Calculated properties

K2CuIn3Se6 in C2/c
functional: HSE
atomic volume: 30.0 Å3/atom
experimental value: volume = 28.88 Å³/atom (293 K, diffraction)